## TaWMo2Se8 in Cm, +0.75% uniaxial strain along [010]
PBE+D3(BJ) results
lattice parameter a: 25.87 Å
lattice parameter b: 3.343 Å
unit-cell edge length c: 5.744 Å
density: 8.149 g/cm3
average nearest-neighbor distance: 2.542 Å
d_min(Ta–first shell): 2.567 Å

## WMo3Te8 in Pm
r2SCAN+D3(BJ) results
lattice parameter a: 6.311 Å
lattice parameter b: 3.499 Å
unit-cell edge length c: 14.03 Å
density: 8.006 g/cm3
average nearest-neighbor distance: 2.735 Å
conventional-cell β: 92.56 deg

## Cu6TaNbTe8 in P-42m, -0.8% biaxial strain in the (110) plane
PBEsol results
lattice parameter a: 5.850 Å
unit-cell edge length c: 11.62 Å
density: 6.996 g/cm3
average nearest-neighbor distance: 2.577 Å
d_min(Nb–first shell): 2.643 Å
maximum distance from Nb to its first-shell neighbors: 2.925 Å

## Ta2CrAg2 in Fmmm, at 7.5 GPa
PBEsol results
lattice parameter a: 3.621 Å
lattice parameter b: 4.152 Å
unit-cell edge length c: 21.20 Å
density: 13.12 g/cm3
average nearest-neighbor distance: 2.718 Å

## Hf2ZrMoC4 in No. 12
PBE results
lattice parameter a: 10.76 Å
lattice parameter b: 3.238 Å
unit-cell edge length c: 5.603 Å
density: 10.23 g/cm3
average nearest-neighbor distance: 2.263 Å
conventional-cell β: 100.0 deg

## ordered AlP0.5As0.5 in No. 160, +1.5% uniaxial deformation along [0001]
PBE results
lattice parameter a: 3.960 Å
unit-cell edge length c: 19.75 Å
density: 2.969 g/cm3
average nearest-neighbor distance: 2.421 Å
d_min(Al–first shell): 2.405 Å
maximum distance from Al to its first-shell neighbors: 2.499 Å

## W3MoTe8 in Pm, at 1.5 GPa
PBE+D3(BJ) results
lattice parameter a: 6.261 Å
lattice parameter b: 3.472 Å
unit-cell edge length c: 13.19 Å
density: 9.660 g/cm3
average nearest-neighbor distance: 2.733 Å
d_min(Te–first shell): 2.696 Å

## NaAgN2O4 in No. 8
PBE results
lattice parameter a: 8.248 Å
lattice parameter b: 3.714 Å
unit-cell edge length c: 8.037 Å
density: 3.033 g/cm3
average nearest-neighbor distance: 1.526 Å
conventional-cell β: 97.67 deg
measured: NaAgN2O4 (II, Fdd2): density = 3.26 g/cm³ (298 K)

## CePd2Si2 in No. 139, under biaxial strain of -0.8% in the (001) plane
PBEsol results
lattice parameter a: 4.099 Å
unit-cell edge length c: 10.07 Å
density: 8.025 g/cm3
average nearest-neighbor distance: 2.541 Å
d_min(Si–first shell): 2.335 Å
maximum distance from Si to its first-shell neighbors: 2.455 Å
measured: unstrained CePd2Si2 (I4/mmm): a = 4.239, c = 9.889 Å (293 K, neutron powder diffraction)

## YScAuGa in No. 215, under an applied pressure of 6 GPa
PBEsol results
lattice parameter a: 6.762 Å
density: 8.605 g/cm3
average nearest-neighbor distance: 2.891 Å
d_min(Y–first shell): 2.872 Å
maximum distance from Y to its first-shell neighbors: 2.984 Å
volumetric change: -5.704 %

## AuReO4 in No. 88
PBE results
remark: doubtful
lattice parameter a: 5.881 Å
average Au-site bond length (8 nearest neighbors): 2.737 Å

## HfZrSe4 in R-3m, -1.5% biaxial strain in the (0001) plane
PBEsol results
lattice parameter a: 4.873 Å
unit-cell edge length c: 18.14 Å
density: 7.821 g/cm3
average nearest-neighbor distance: 2.670 Å
d_min(Hf–first shell): 2.643 Å
maximum distance from Hf to its first-shell neighbors: 2.832 Å